Simulation summary

We ran LDA on Nd2Te3 (Pnma) and found that its a-axis lattice constant is 12.098 Å, its length of lattice vector b is 4.329 Å and its c is 11.646 Å. When it is measured, a = 12.186, b = 4.387, c = 11.869 Å (153 K, diffraction, on the paper's own axes).
When NH4Cl (P-43m) is calculated with r2SCAN, the a-axis lattice constant is 3.829 Å.